Calculated properties

Compound  Symmetry  Functional  Result  lab value
CuScS₂  P3m1  r2SCAN meta-GGA  calculated lowest direct bandgap 1.74 eV  smallest direct gap 2.3 eV (optical absorption)
Li2ZnSnSe4  Pc  HSEsol  magnetic moment per atom 0.00 μB per atom  -
K2AgAsSe4  Fddd  r2SCAN+rVV10  formation energy per atom -0.67 eV/atom  -
BeB₂O₄  Pm  r2SCAN meta-GGA  formation energy per atom -2.50 eV/atom  -
RuSb  P6₃/mmc  r2SCAN meta-GGA  calculated E_gap 0.00 eV  RuSb (Pnma): band gap 0 eV (a metal, no gap)
SrMg2MnH8  P-3m1  r2SCAN meta-GGA  calculated density 2.82 g/cm³; energy relative to the most stable decomposition products -17 meV/atom; energy of cohesion 2.63 eV/atom  -
CuFeO₂  Cc  r2SCANh  formation energy per atom -1.24 eV/atom  CuFeO2 (R-3m): formation enthalpy -512.9 kJ/mol, or -1.329 eV/atom (298 K)
Sr₂BiFeO₆  Fm3̄m  r2SCANh  calculated lowest direct bandgap 1.37 eV; calculated density 6.76 g/cm³  -
RbPd₃O₆  Cm  HSE06+D3  calculated E_gap 2.00 eV  -
La₂BiH₃  P3̄m1  r2SCANh  magnetic moment per atom 0.00 μB per atom  -
K₃Au₃Bi₂  P3̄m1  r2SCAN+rVV10  atomic volume 38.2 Å^3/atom  -
Cs₃Hg₂Cl₇  Pmm2  HSE06 hybrid DFT  calculated E_gap 3.58 eV  -